With HSE, we obtain for ditellurium pentoxide (102) (space group #4) (top layer O (out of TeO), then Te (out of TeO), O (out of 3 O), O (out of TeO), Te (out of TeO), 2 O (out of 3 O), O (out of TeO), Te (out of TeO) and 3 O, from the bulk band edges) an ionization energy of 8.30 eV.
Calculations on the (100) surface of BaZnAsF (space group P4/nmm) (ending in BaZnAsF over BaZnAsF, from the bulk band edges) with HSE yield an ionization energy of 3.70 eV.
In experiments on TiO2 (P42/mnm), the ionisation energy is 7.57 eV (single crystal, (001) face, UPS work function plus XPS valence-band edge). With HSE, we obtain for titanium dioxide-II (001) (top layer O, then Ti, from the bulk band edges) an ionization energy of 8.17 eV.
With HSE, we obtain for the (001) surface of In4GeSb2Te (space group I-42m) (ending in half a plane of In over GeTe, from the bulk band edges) an ionization energy of 4.62 eV.
Calculations on the (101) surface of MgZrNi2Bi2 (space group I-42d) (ending in Ni over MgBi, from the bulk band edges) with HSE yield an ionization energy of 3.89 eV.
Calculations on tin sesquioxide (0001) (space group #148) (top layer Sn, then 3 O, from the bulk band edges) with r2SCAN+rVV10 yield an ionization energy of 5.29 eV.
Calculations on wurtz-stannite AgCd₂GaS₄ (110) (top layer Ag, then S, from the bulk band edges) with HSE yield an ionization energy of 6.52 eV.
With HSE, we obtain for CuMgZnF₆ (101) (space group #102) (top layer F, then Cu, F and F, from the bulk band edges) an ionization energy of 8.43 eV.
With r2SCAN+rVV10, we obtain for Cu₃In₃SiSe₈ (110) (space group #81) (top layer 2 Se, then CuInSi, from the bulk band edges) an ionization energy of 5.32 eV.
Calculations on Ba₂Cu₃VS₆ (110) (space group #15) (top layer S, then S and Ba, from the bulk band edges) with HSE yield an ionization energy of 5.42 eV.
Calculations on Mg(VO)₂(PO₄)₂ (011) (space group #14) (top layer O, then a half-occupied layer of Mg and VO, from the bulk band edges) with HSE yield an ionization energy of 7.90 eV.
With r2SCAN+rVV10, we obtain for the (100) surface of BaLa2Te4 (space group Cmcm) (ending in BaLa2Te4 over BaLa2Te4, from the bulk band edges) an ionization energy of 5.35 eV.
With r²SCAN, we obtain for Al₇S₁₀ (11-20) (space group #155) (top layer 2 S, then 2 Al, from the bulk band edges) an ionization energy of 6.93 eV.
With r2SCAN+rVV10, we obtain for CdZnSe₂ (010) (space group #31) (top layer Zn, then Se, from the bulk band edges) an ionization energy of 5.95 eV.
With r²SCAN, we obtain for the (001) surface of post-perovskite MgGeO3 (space group Cmcm) (ending in O over Ge, from the bulk band edges) an ionization energy of 8.35 eV.
Calculations on K₂Na₃SiP₃ (100) (space group #62) (top layer K, then Na, from the bulk band edges) with HSE yield an ionization energy of 2.79 eV.
With HSE, we obtain for TiSnS₃ (100) (space group #62) (top layer Sn, then S, S, Ti and S, from the bulk band edges) an ionization energy of 4.88 eV.
With r2SCAN+U, we obtain for TiWO₄ (100) (space group #10) (top layer 2 O, then O and TiW₂, from the bulk band edges) an ionization energy of 5.68 eV.
With r²SCAN, we obtain for KNaTeO₃·3H₂O (11-20) (space group #159) (top layer H (out of OH), then O₂H (out of O₃H), H and O, from the bulk band edges) an ionization energy of 5.46 eV.
With r2SCAN+rVV10, we obtain for chalcopyrite copper gallium telluride (101) (space group #122) (top layer Te, then Ga, from the bulk band edges) an ionization energy of 4.82 eV.
With r²SCAN, we obtain for paracostibite cobalt antimony sulfide (001) (top layer S, then Co, from the bulk band edges) an ionization energy of 5.35 eV.
With r²SCAN, we obtain for InGa₇O₁₂ (100) (space group #2) (top layer O, then Ga, O and Ga, from the bulk band edges) an ionization energy of 8.35 eV.
With HSE, we obtain for Ca₂ZrSi₄O₁₂ (010) (space group #11) (top layer a half-occupied layer of CaZr, then 2 O, from the bulk band edges) an ionization energy of 6.90 eV.
Calculations on Ba₂BiO₄ (001) (space group #1) (top layer O, then O, 2 Ba and 2 O, from the bulk band edges) with HSE yield an ionization energy of 2.67 eV.
Calculations on Ca(H₂SO₄)₂(HSO₄)₂ (010) (space group #2) (top layer 2 H (out of H₂O₂), then 2 O (out of H₂O₂) and O, from the bulk band edges) with HSE yield an ionization energy of 9.74 eV.
With HSE, we obtain for Sr₂CoSbO₆ (111) (space group #12) (top layer 2 O, then O, from the bulk band edges) an ionization energy of 7.27 eV.
Experiment gives SrTiO3 (cubic perovskite, Pm-3m) an ionisation energy of 7.5 eV ((001) face, photoelectron spectroscopy). With r²SCAN, we obtain for STO (101) (space group #74) (top layer Sr₂O₂, then O, from the bulk band edges) an ionization energy of 3.77 eV.
With r²SCAN, we obtain for Cu₄SnP₁₀ (01-12) (space group #160) (top layer a half-occupied layer of CuP₂, then Cu₂P₂, from the bulk band edges) an ionization energy of 5.45 eV.
Calculations on Cs₃NiF₇ (100) (space group #127) (top layer Cs, then F, from the bulk band edges) with HSE yield an ionization energy of 7.07 eV.
Calculations on Rb₂Se₂ (10-10) (space group #189) (top layer Rb, then 2 Se, Rb and Rb₂Se₂, from the bulk band edges) with r2SCAN+rVV10 yield an ionization energy of 3.77 eV.
Calculations on the (110) surface of Ni2P2O7 (space group C2/m) (ending in 2 O over Ni, from the bulk band edges) with r2SCAN+U yield an ionization energy of 7.80 eV.
With r²SCAN, we obtain for the (110) facet of podlesnoite (BaCa₂(CO₃)₂F₂) (top layer O, then C, from the bulk band edges) an ionization energy of 6.06 eV.